Simulation summary

ordered In₁.₅Ga₀.₅S₃ (space group No. 146), ε_biax = -1.5% in the (0001) plane; MACE-MPA-0 (machine-learned potential); volume: 21.3 Å³/atom
A-type yttrium oxide (space group No. 164), ε_biax = -1% in the (10-10) plane; GGA-PBEsol; volume: 13.2 Å³/atom; vs measured: unstrained Y2O3 (Ia-3): volume 14.91 Å³/atom (diffraction)
Ca₂AlNbO₆ (space group No. 123); MACE-MPA-0 (machine-learned potential); volume: 12.0 Å³/atom
TiNbCN (space group No. 160); SevenNet-0 (machine-learned potential); volume: 10.6 Å³/atom